DFT results

Q: What does PBE give for Al₂PtTi (Fm-3m, #225) (under uniaxial strain of -0.5% in the [110] direction)?
A: The volumetric mass density is 8.120 g/cm³, the avg. NN distance rNN is 2.697 angstrom, the shortest Al–neighbor distance in the first coordination shell is 2.696 angstrom, the longest Al bond length in the first coordination shell is 2.708 angstrom and the strain averaged over the two transverse directions is 0.167 %.

Task: estimate the PBE+D3(BJ) result for ordered In₀.₅Ga₀.₅S₀.₅Se₀.₅ (Pm, #6) (under uniaxial strain of +1.5% in the [100] direction).
Answer: longest Se bond length in the first coordination shell 2.629 angstrom and strain averaged over the two transverse directions -0.379 %

Q: What does r2SCAN give for Sn₃CdO₄ (P4mm, #99)?
A: The electron effective mass m* is 1.02 m_e.

Task: estimate the r2SCAN+rVV10 result for CuC₆ (P6/mmm, #191).
Answer: formation energy 0.4 eV per atom

Q: What does PET-OMat-S+D3(BJ) (machine-learned potential) give for HfZr3Se8 (P-3m1) (+1.6% biaxial strain in the (0001) plane)?
A: The softest optical mode frequency at q = 0 (negative if unstable) is 62.59 cm⁻¹.

Task: estimate the PBEsol result for ZrCrN2 (P4/mmm).
Answer: softest optical mode frequency at q = 0 (negative if unstable) 158.9 cm⁻¹

Task: estimate the PBEsol result for H₂Mg₂SiO₅ (Imm2, #44) ((001) plane strained biaxially by +2%, remaining dimensions unchanged).
Answer: energy difference ΔE with respect to the unstrained lattice 4.831 meV/atom and mean in-plane normal stress in the tension-positive convention 3.644 GPa

Q: What does TPSS give for LuYSi₂O₇ (C2, #5) (under uniaxial strain of -0.8% in the [001] direction)?
A: The mh* (harmonic average over directions) is 2.346 m_e, the energy difference ΔE with respect to the unstrained lattice is 0.804 meV/atom and the longitudinal stress in uniaxial tension (+) or compression (−) is -1.024 GPa.

Task: estimate the MACE-MPA-0 (machine-learned potential) result for Mg₄PbP₂Bi₂ (P4/mmm, #123).
Answer: formation energy -0.2 eV per atom

Task: estimate the PET-MAD-S 1.6+D3(BJ) (machine-learned potential) result for ordered Sr₀.₅Ca₀.₅Zr₀.₅Ti₀.₅O₃ (I-4, #82) (under uniaxial strain of +2% in the [100] direction).
Answer: V/N 12 Å^3/atom

Task: estimate the PBEsol result for Ruddlesden-Popper ZrBa₂S₄ (-1% isotropic strain within the (001) plane).
Answer: energy difference ΔE with respect to the unstrained lattice 2.501 meV/atom and mean in-plane normal stress in the tension-positive convention -1.453 GPa

Q: What does Tersoff (force field) give for 24R-carborundum ((0001) plane strained biaxially by +3.6%, remaining dimensions unchanged)?
A: The energy difference ΔE with respect to the unstrained lattice is 45.78 meV/atom and the mean in-plane normal stress in the tension-positive convention is 19.22 GPa.

Q: What does SCAN give for RuIr3O8 (Cmmm)?
A: The average DOS within approximately ±0.4 eV of the Fermi level is 0.443 states/eV per atom.

Q: What does MACE-MPA-0 (machine-learned potential) give for hafnium germanate (HfGeO₄) (P-4m2, #115)?
A: The softest optical mode frequency at q = 0 (negative if unstable) is 36.60 cm⁻¹.

Task: estimate the r2SCAN+rVV10 result for ordered NaTa₀.₅Nb₀.₅O₃ (R3, #146).
Answer: theoretical bandgap 3.2 eV

Task: estimate the PET-OMat-S (machine-learned potential) result for M'-yttrium orthotantalate (P2/c, #13) (under uniaxial strain of -2% in the [010] direction).
Answer: V/N 12 Å^3/atom
In experiments on unstrained YTaO4 (P2/c), the volume is 12.21 Å³/atom (diffraction).

Task: estimate the optB88-vdW result for Mg₄As₂Se (P-6m2, #187).
Answer: formation energy -0.6 eV per atom

Task: estimate the PBE result for NiCu (P-6m2, #187) (under 5 GPa).
Answer: V/N 11 Å^3/atom

Q: What does optB86b-vdW give for PtTiS₂Se₂ (Pm, #6)?
A: The mh* (harmonic average over directions) is 0.658 m_e.

Task: estimate the MACE-MPA-0 (machine-learned potential) result for PdPtV₆ (P4/mmm, #123).
Answer: V/N 14 Å^3/atom

Q: What does GFN1-xTB (tight binding) give for c-boron monoarsenide?
A: The V/N is 13 Å^3/atom.
Measurements on it find a volume of 13.63 Å³/atom (diffraction).

Q: What does PET-OMAD-S (machine-learned potential) give for PbCdSSe (R3m, #160) (+1% isotropic strain within the (10-10) plane)?
A: The V/N is 24 Å^3/atom.

Task: estimate the r2SCAN result for GaAl₂As₃ (Imm2, #44).
Answer: volumetric mass density 4.223 g/cm³, avg. NN distance rNN 2.456 angstrom, lattice parameter along the a axis 4.013 angstrom, b 12.04 angstrom, lattice parameter c 5.672 angstrom and ⟨dNN⟩ (Al site, 4-fold coordination) 2.456 angstrom

Q: What does PBEsol give for zirconium(IV) oxide (ZrO₂) (P4₂/nmc, #137)?
A: The softest optical mode frequency at q = 0 (negative if unstable) is 117.5 cm⁻¹ and the mean electronic dielectric constant ε∞ is 5.594.
Experiment gives ZrO2 (P42/nmc) an electronic permittivity of 4.9 (tetragonal, average over directions).